YbPdIr [Imma] by r²SCAN (remark: doubtful: two programs disagree under PBEsol) => average DOS within approximately ±0.4 eV of the Fermi level 0.520 states/eV per atom, YbIr2–YbPd2 mixing energy (Fd-3m endmembers as reference) 32.26 meV/atom
K2MgH4Cr2O10 [P-1] by DD-r2SCANH => theoretical maximum gap around the Fermi energy 6.489 eV, theoretical energy gap between occupied and unoccupied states 6.489 eV
Ti4CuZn [P4/mmm], (110) face, 10.3 Å film by r²SCAN => average DOS within approximately ±0.2 eV of the Fermi level 1.154 states/eV per atom
Pt2NiAl3 [R3m] by r2SCAN+rVV10 => average DOS within approximately ±0.4 eV of the Fermi level 0.468 states/eV per atom
B5P2AsSb2 [C2], Bi substituting for Sb, 1 in 8 by HSE06 (remark: doubtful: the cell isn't fully relaxed) => theoretical maximum gap around the Fermi energy 1.667 eV, theoretical energy gap between occupied and unoccupied states 1.667 eV
Cd2Zn4S3Se3 [Pm], Sb(Se) (site 2 of 3), 1 in 6 by PBEsol => substitutional energy 2.25 eV
Ti6CN2O3 [P-1], neutral V(Ti) (next to 1 C, 2 N and 3 O), 36-atom cell by r²SCAN => mean outward displacement of first-shell atoms from the defect site 0.081 Å, largest displacement of a host atom 0.144 Å
Y3NiAl3Ge2 [P31m], neutral V(Y), 27-atom cell by M06-SX => average DOS within approximately ±0.4 eV of the Fermi level 0.283 states/eV per atom
MgCd3Sn2O6 [Pm], Ge(Sn) (site 2 of 2), 1 in 8 by r2SCAN+D3(BJ) => a-axis lattice constant 6.584 Å, b lattice parameter 3.303 Å, lattice parameter c 8.547 Å, average distance from the dopant site to its 4 nearest neighbors 2.032 Å, relative variation of the volume per atom -0.927 %
RhCoPt2 [R-3m], (11-20) surface, 8.1 Å film by HSEsol (remark: doubtful: it includes the strain energy of another functional's geometry) => surface energy σ 2.28 J/m²
InSiTe3 [P-31m], atomically thin sheet, 3 layers by GAM => electron affinity χ 4.33 eV
Fe2P-type palladium silicide by r²SCAN => average volume per atom 14.1 Å3/atom; vs experimental value: volume = 13.94 Å³/atom (diffraction)
Sr2La4Sn3O2 [I4/mmm], (101) face, 14.5 Å film by HSE06 => E_vac − E_F 2.55 eV
NiFe [P4/nmm], (100) face, 7.3 Å film by PBEsol => average nearest-neighbor distance ⟨d_NN⟩ 2.389 Å, geometric slab thickness excluding atomic radii 5.994 Å, min. internuclear distance 2.370 Å
IrCu8 [I4/mmm], (110) face, 10.8 Å film by HSE06 => E_vac − E_F 4.23 eV
Co26Pb [Fm-3m] by TM => average DOS within approximately ±0.4 eV of the Fermi level 1.017 states/eV per atom, spin polarisation in the vicinity of the Fermi level -67.91 %, largest on-site spin moment 1.787 μB
Fe2CoPt2Ni3 [P4mm] by PBEsol+DMFT => largest local d moment surviving at long times in the paramagnet 2.659 μB, max. instantaneous d moment 2.851 μB
Sr4RuGaO8 [Cmmm] by PBEsol (remark: not the ground state) => G_Hill 68.65 GPa, E_Hill 174.8 GPa, largest on-site spin moment 1.577 μB, isotropic Poisson ratio (VRH) 0.273
CuAg3Sb4S8 [Pm] by PET-MAD-S 1.6 (machine-learned potential) => compression modulus 36 GPa
Cs6Na3Ir3OCl17 [P1] by r2SCAN+D3(BJ) => theoretical energy gap between occupied and unoccupied states 0.736 eV
In6NP3As2 [Pm], Ge substituting for In (site 2 of 6), 1 in 12 by r2SCAN+rVV10 => theoretical energy gap between occupied and unoccupied states 0.000 eV
CoCu6 [R-3m], Ag substituting for Cu (site 1 of 3), 16.7% Ag by r²SCAN => average DOS within approximately ±0.4 eV of the Fermi level 0.392 states/eV per atom, spin polarisation in the vicinity of the Fermi level -30.19 %, total magnetic moment per cell 1.841 μB, largest on-site spin moment 1.922 μB
Mg3Sc3Pd2Au [P-62m], (10-10) face, 6.2 Å film by HSE06 => theoretical band gap E_g 0.00 eV
WMoGeSi3 [P4mm], under +0.75% of biaxial strain in the (001) plane by PBEsol => average DOS within approximately ±0.4 eV of the Fermi level 0.151 states/eV per atom
monoclinic zinc tungstate, vanadium dopant on a Zn site, 1 in 4 by r²SCAN => total magnetic moment per cell 3 μB, largest on-site spin moment 2.356 μB
RhSn2 [I4/mcm] by r²SCAN => a-axis lattice constant 6.431 Å, lattice parameter c 5.710 Å, density 9.571 g/cm3, average nearest-neighbor distance ⟨d_NN⟩ 2.801 Å, mean bond length at the Sn site for 15-fold coordination 3.232 Å; vs experimental value: a = 6.398, c = 5.643 Å (CuAl2 type (C16), high-temperature modification, X-ray diffraction); RhSn2 (CoGe2 type): density = 9.39 g/cm³ (low-temperature form)
rutile vanadium dioxide [P4_2/mnm], (101) face, 7.2 Å film by HSE06 (remark: doubtful: it includes the strain energy of another functional's geometry) => surface energy σ 0.89 J/m²
CuTeSe [P2_13], (001) face, 9.4 Å film by LDA => average DOS within approximately ±0.2 eV of the Fermi level 0.690 states/eV per atom
In2Sn2O7 [C2/m] by r²SCAN => E_f -1.72 eV per atom
V6Ni3Pt [Amm2] by PBEsol => E_f -0.24 eV per atom
Mo10Si5P [I422], As(Si) (next to 8 Mo and 2 P), 1 in 15 by r2SCAN+SOC (remark: doubtful: it includes the strain energy of another functional's geometry) => substitutional energy 1.60 eV
CaNi2In2 [I4/mmm], (100) face, 4.3 Å film by HISS => average DOS within approximately ±0.2 eV of the Fermi level 0.542 states/eV per atom